First-principles data

MoWS2Se2 (space group P-6m2, #187) was studied in PBEsol0, where its calculated widest band gap in the vicinity of the Fermi level equals 1.781 eV and its calculated gap between the highest occupied and lowest unoccupied levels equals 1.781 eV. As measured, MoWS2Se2 (alloy, P63/mmc) has an optical gap of 1.74 eV (nanostructure, UV-Vis absorbance). Within r²SCAN, Br substituting for Se (site 7 of 7) in W3MoSSe7 (space group P3m1) (1 in 28) is found to have a calculated widest band gap in the vicinity of the Fermi level of 0.648 eV and a calculated gap between the highest occupied and lowest unoccupied levels of 0.000 eV.